FeTaF6 in Fm-3m; DFT-PBEsol; C44: 10.91 GPa; largest local magnetic moment (spin contribution): 3.285 Bohr magnetons; Hill-averaged Poisson ratio: 0.364; longitudinal sound speed in the polycrystalline material: 4.830 km s⁻¹; transverse wave speed cT in a polycrystalline solid: 2.233 km s⁻¹; Debye temperature derived from elastic moduli: 296.1 K
ScV3O4Cl4 in Fmm2; HSE06+D3(BJ) (remark: doubtful: it includes the strain energy of another functional's geometry); formation energy: -2.5 eV/atom
Mn2CoGe in F-43m, +1.5% uniaxial strain along [001]; DFT-HSE06; density of states within about 0.2 eV of the Fermi energy: 0.167 states/eV per atom; spin polarisation of the electronic states near the Fermi level: 63.17 %; largest local magnetic moment (spin contribution): 3.985 Bohr magnetons; energy difference ΔE with respect to the unstrained lattice: 0.456 meV/atom; uniaxial stress σ (positive in tension): 0.626 GPa
YCo2Si2 in I4/mmm, on the lattice of CaCo2Si2; DFT-HSE06; lowest optical-branch frequency at the BZ center (negative for an imaginary mode): 171.8 cm⁻¹
NaCaLaCl6 in P3; TASK; theoretical bandgap: 5.0 eV
NaNbS3 in R-3; DFT-HSE06; CBM effective mass: 0.85 m_e
IrSnTe4 in P-1; DFT-r2SCAN; theoretical bandgap: 0.0 eV
Pb4Se2STe in Cm, +2% [001] uniaxial strain; DFT-PBEsol; volume per atom: 29 Å3/atom
Cu3Sn in P63/mmc, +3% biaxial strain in the (11-20) plane; DFT-r2SCAN (remark: without LO-TO splitting); ω_max(Γ): 208 cm⁻¹
ordered ZrIn0.5Al0.5 in P4/mmm, biaxially strained by +1% in the (100) plane, cell otherwise fixed; DFT-r2SCAN (remark: without LO-TO splitting); ω_max(Γ): 296 cm⁻¹
ordered PdIn0.5Al0.5 in P4/mmm; DFT-HSE06; volume per atom: 16 Å3/atom
MoSSe in Cm, +1.5% equibiaxial strain in (100); r2SCAN+D3(BJ); unit-cell edge length a: 12.71 Å; b-axis length: 3.286 Å; cell parameter along the c axis: 5.676 Å; density ρ: 5.848 g/cc; nearest-neighbor distance averaged over all atoms: 2.449 Å; smallest first-neighbour distance of selenium: 2.536 Å
BaScAgSe3 in Cmcm, in the BaYAgSe3 lattice; DFT-HSE06 (remark: without LO-TO splitting); ω_max(Γ): 220 cm⁻¹
Ti2TaNi in P4/mmm, in the Ti2MoNi lattice; DFT-HSE06; lowest optical-branch frequency at the BZ center (negative for an imaginary mode): 141.9 cm⁻¹
Cs3Rb5Se4 in Pm, on the lattice of Cs3Rb5Te4; DFT-HSE06; theoretical minimum vertical band gap: 2.215 eV
Sb2B3P4As in R3m, on the lattice of Al2B3P4As; vdW-DF-C09; density of states within about 0.2 eV of the Fermi energy: 0.208 states/eV per atom
ScIr2In in Fm-3m; DFT (LDA); volume per atom: 16 Å3/atom
CaLaPdCu in Amm2; HSE12s; theoretical bandgap: 0.0 eV
SrAgSCl in P4/nmm, +1.2% uniaxial strain along [001]; r2SCAN+D3(BJ)-ATM; theoretical minimum vertical band gap: 1.686 eV
VSi2 in Fddd; MACE-MPA-0 (machine-learned potential); volume per atom: 13 Å3/atom [expt.: VSi2 (P6422): volume 12.82 Å³/atom (diffraction)]
TaRh2 in Cmmm; DFT-PBEsol; formation energy: -0.6 eV/atom
ZrAgGa5 in P4/mmm; DFT-PBEsol; lowest optical-branch frequency at the BZ center (negative for an imaginary mode): 44.09 cm⁻¹
IrNiIn4 in P4/mmm; DFT-HSE06; formation energy: -0.2 eV/atom
MgCdZnO3 in P3m1, +1.5% uniaxial strain along [1-100]; mBJ; theoretical minimum vertical band gap: 2.209 eV